Simulation summary

DFT (PBEsol) run on ordered Mg0.25Zn0.25Cd0.5Te [#8], -3% biaxial strain in the (010) plane (remark: doubtful) finished: static k value = 10.5
DFT (PBEsol) run on SrGaTlS4 (strontium gallium thallium sulfide) [#125] finished: static k value = 15.3
r2SCAN+D3(BJ)-ATM run on ScGaO3 [Pcca] finished: static k value = 19.8
AM05 run on AlN [Fm-3m], -1.2% biaxial strain in the (001) plane finished: static k value = 17.5; vs observed: unstrained AlN (wurtzite, P63mc): static permittivity 9.14 (quoted from earlier experiment)